Computed values

P substituting for N in a sheet of zirconium nitride bromide (1 of 8 replaced) was studied in LDA (remark: doubtful), where its ionization potential equals 6.2 eV. Within r2SCAN, InAlO3 (11-20) in No. 160 (9.8 Å thick) is found to have an ionization potential of 6.0 eV. The (001) surface of AgP2 in P21/c (10.7 Å film) was studied in PBEsol, where its ionization potential equals 5.1 eV. Within r2SCAN, the (110) surface of YSc2N3 in I4/mmm (9.3 Å film) is found to have an ionization potential of 3.3 eV. Within AM05, the (100) surface of In2SeS in Pmn21 (8.1 Å film) is found to have an ionization potential of 5.4 eV. Within HSE06@PBE, zinc-blende cadmium telluride (110) (9.4 Å thick) is found to have an ionization potential of 5.7 eV. Experimentally, the (110) surface of CdTe (F-43m) has an ionisation energy of 5.8 eV ((110) face). An atomically thin sheet of γ-indium monoselenide in No. 160 (1 ML) was studied in PBE0@PBE, where its ionization potential equals 6.8 eV. Within LAK, KSbS2 (001) in No. 15 (14.6 Å thick) is found to have an ionization potential of 4.9 eV. wurtzite aluminum arsenide (11-20) in No. 186 (8.0 Å thick) was studied in PBEsol, where its ionization potential equals 5.5 eV. Experiment gives AlAs (F-43m) an ionisation energy of 6 eV. Within optB86b-vdW, the (11-20) surface of CsLuS2 in R-3m (7.9 Å film) is found to have an ionization potential of 4.3 eV. Within PBE+D3, the (001) surface of alpha-cristobalite SiO2 in P41212 (8.8 Å film) is found to have an ionization potential of 8.1 eV. In the lab, SiO2 (amorphous) shows an ionisation energy of 9.4 eV. tetragonal rutile tin dioxide (001) (4.8 Å thick) was studied in HSE06@PBE, where its ionization potential equals 7.6 eV. Experimentally, SnO2 (P42/mnm) has an ionisation energy of 7.9 eV (valence band maximum relative to vacuum). Within PBE, Y2CoAgBi2 (11-20) in No. 160 (9.3 Å thick) is found to have an ionization potential of 3.6 eV. Within r2SCAN, PbFCl (11-20) in No. 194 (6.4 Å thick) is found to have an ionization potential of 6.5 eV. An atomically thin sheet of Al2SeS was studied in r2SCAN+D3(BJ), where its ionization potential equals 6.3 eV. zinc-blende indium antimonide (110) in No. 216 (13.8 Å thick) was studied in r2SCAN, where its ionization potential equals 4.7 eV. As measured, it has an ionisation energy of 4.84 eV (single crystal, (110) face, 1x1 surface).